Task: estimate the PBE+D3(BJ) result for TiMoS4 [P-6m2].
Answer: unit-cell edge length a 3.218 Å and lattice parameter c 11.87 Å

Task: estimate the PBE+D3(BJ) result for K₄Ag₂AsP [Amm2] (remark: doubtful: it includes the strain energy of another functional's geometry).
Answer: excess enthalpy over a mechanical mixture of Cmcm K₂AgAs and Cmcm K₂AgP 1.011 meV atom⁻¹

Task: estimate the GGA-PBE result for intermetallic NiFe [P4/mmm].
Answer: magnetization M 1.57 μB per atom
When NiFe (alloy, Fm-3m) is measured, the saturation moment per atom is 1.64 μB (magnetic induction).

Q: What does PBE+D3(BJ) give for a freestanding sheet of Mg₃CuCl₈ (magnesium copper chloride) [P2/m] (layer count 1)?
A: The magnetization M is 0.08 μB per atom.

Q: What does GGA-PBE give for a (110)-oriented surface of intermetallic MgHg₂ [I4/mmm] (5.5 Å thick layer)?
A: The density of states N(E) averaged over approximately E_F ± 0.2 eV is 0.399 states/eV per atom.

Task: estimate the GGA-PBEsol result for Al substituting for Si (site 2 of 2) in Ge3Si [P3m1] (1 in 8).
Answer: unit-cell edge length a 3.962 Å, lattice parameter c 13.11 Å, mean dopant-site bond length (CN = 4) 2.448 Å and change in average atomic volume 0.527 %

Q: What does r²SCAN give for Sc2GaAl3N6 [C2/m] (remark: doubtful)?
A: The electron band mass is 0.50 m_0.

Q: What does SCAN give for a neutral Al vacancy (site 2 of 2) in MgAl₃B₈ (magnesium aluminum boride) [P6/mmm] (48-atom simulation cell, with respect to the elemental phases) (remark: doubtful: it includes the strain energy of another functional's geometry)?
A: The formation energy E_f is -0.14 eV.

Task: estimate the PBE+D3 result for a sheet of 1T-SnSe2 [P-3m1] (4 layers).
Answer: electron affinity χ 5.31 eV
When SnSe2 (P-3m1) is measured, the electron affinity is 5.18 eV (n-type).

Task: estimate the PET-OMAD-S (machine-learned potential) result for Sb₄SnGe₇ [P2].
Answer: formation energy per atom 0.16 eV/atom

Task: estimate the GGA-PBEsol result for Co₆Ni₂Si₃Ge [Pm].
Answer: density of states N(E) averaged over approximately E_F ± 0.4 eV 0.903 states/eV per atom, spin polarisation near the Fermi level -14.17 %, largest on-site spin moment 0.476 Bohr magnetons and excess enthalpy over a mechanical mixture of Pm Co₃NiGe₂ and Pm Co₃NiSi₂ 6.878 meV atom⁻¹

Task: estimate the GGA-PBE result for the (11-20) surface of HfTaNb2N4 [P3m1] (4.5 Å film).
Answer: E_vac − E_F 3.96 eV

Task: estimate the SCAN result for intermetallic Rh₂Bi [Fm-3m].
Answer: density of states N(E) averaged over approximately E_F ± 0.4 eV 0.475 states/eV per atom

Task: estimate the GGA-PBE result for AlGa₃H₁₂ (aluminum gallium hydride) [R-3m].
Answer: electron band mass 0.33 m_0

Q: What does GGA-PBE give for N incorporated on the O sublattice in Sr₂MgReO₆ (strontium magnesium rhenium oxide) [Fm-3m] (1/24 substitution)?
A: The substitutional energy is 2.89 eV.

Q: What does PET-MAD-S 1.6 (machine-learned potential) give for W₃MoSi₈ (tungsten molybdenum silicide) [Immm]?
A: The Hill shear modulus is 175.2 GPa, the Young's modulus (Voigt–Reuss–Hill average) is 406.9 GPa, the Poisson's ratio (Hill) is 0.162, the aggregate compressional wave velocity V_P is 6.918 km/s, the transverse sound velocity v_t of the polycrystalline aggregate is 4.395 km/s and the Debye temperature (elastic) is 607.2 K.